Simulation summary

zinc-blende BeS (F-43m), -2% uniaxial strain along [110] | HSE06+BSE | E_b (lowest direct exciton) 0.301 eV | refractive index at λ = 589 nm from the Bethe–Salpeter equation 2.502
Al4SnO8 (C2/m) | HSE06+BSE | E_b (lowest direct exciton) 0.894 eV | refractive index at λ = 589 nm from the Bethe–Salpeter equation 1.751
lanthanum orthotantalate (I41/a), +2.4% biaxial strain parallel to (001) | HSE06+BSE (remark: doubtful) | E_b (lowest direct exciton) 0.845 eV | energy of the first bright exciton 5.627 eV | refractive index at λ = 589 nm from the Bethe–Salpeter equation 2.096
barium tungsten oxide (P21/m) | HSE06+BSE | E_b (lowest direct exciton) 0.813 eV | energy of the first bright exciton 3.050 eV | refractive index at λ = 589 nm from the Bethe–Salpeter equation 2.208; vs lab value: BaWO4 (I41/a): refractive index = 1.84
AlB7N8 (P3m1) | HSE06+BSE | E_b (lowest direct exciton) 0.829 eV | energy of the first bright exciton 5.276 eV | refractive index at λ = 589 nm from the Bethe–Salpeter equation 2.152
ZrO2 (P42/nmc), +1% biaxial strain in the (100) plane | G0W0+BSE | E_b (lowest direct exciton) 0.372 eV | energy of the first bright exciton 5.383 eV | refractive index at λ = 589 nm from the Bethe–Salpeter equation 2.339; vs lab value: ZrO2 (tetragonal, P42/nmc): refractive index = 2.05 (film, visible region, approximate)
ferroelectric lithium metaniobate | G0W0+BSE | E_b (lowest direct exciton) 0.720 eV | energy of the first bright exciton 5.189 eV | refractive index at λ = 589 nm from the Bethe–Salpeter equation 2.272; vs lab value: refractive index = 2.2 (at 1060 nm, 298 K)
disodium disulfide (P-1), in the NaSe lattice | G0W0+BSE | E_b (lowest direct exciton) 1.391 eV | energy of the first bright exciton 2.806 eV | refractive index at λ = 589 nm from the Bethe–Salpeter equation 1.905